Computed values

Within PET-OMAD-S (machine-learned potential), rutile-type iridium dioxide (uniaxial strain ε = -1% along [001]) (remark: without LO-TO splitting) is found to have a highest-frequency Γ mode without LO–TO splitting of 774 cm⁻¹. Experiment gives unstrained IrO2 (rutile, P42/mnm) a highest zone-centre phonon of 752 cm⁻¹ (A1g, highest of Raman-active modes only, Raman scattering). Within SevenNet-0 (machine-learned potential), Bi1 Ge2 O6 Sc1 [Amm2] (remark: without LO-TO splitting) is found to have a highest-frequency Γ mode without LO–TO splitting of 600 cm⁻¹. Within PET-OMat-S (machine-learned potential), Fe3 N1 Ru1 [C2] (remark: without LO-TO splitting) is found to have a highest-frequency Γ mode without LO–TO splitting of 621 cm⁻¹. Be3 Cd3 S5 Se1 [Cm] was studied in PET-OMat-S (machine-learned potential) (remark: without LO-TO splitting), where its highest-frequency Γ mode without LO–TO splitting equals 568 cm⁻¹. InN (indium(III) nitride) (+3% (0001) biaxial strain) was studied in PBE+D3 (remark: without LO-TO splitting), where its highest-frequency Γ mode without LO–TO splitting equals 516 cm⁻¹. As measured, InN (F-43m) has a highest zone-centre phonon of 457 cm⁻¹ (film, Raman scattering). Within CHGNet 0.3.0+D3(BJ) (machine-learned potential), ordered Mg₀.₅Hg₀.₅I₂ [P-4m2] (-0.75% (001) biaxial strain) (remark: without LO-TO splitting) is found to have a highest-frequency Γ mode without LO–TO splitting of 264 cm⁻¹. ordered Sn₀.₅Si₀.₅O₂ [Cmmm] (+2.4% (001) biaxial strain, out-of-plane dimension fixed) was studied in PBE (remark: without LO-TO splitting), where its highest-frequency Γ mode without LO–TO splitting equals 747 cm⁻¹. Co₂P (dicobalt phosphide) [Fm-3m] (+0.75% (001) biaxial strain) was studied in PET-OMat-S (machine-learned potential) (remark: without LO-TO splitting), where its highest-frequency Γ mode without LO–TO splitting equals 394 cm⁻¹.